Crystal; Functional; V/N [Å^3/atom]; experiment
face-centered cubic gold; GGA-PBEsol; 17.0; volume 16.88 Å³/atom (293 K, diffraction)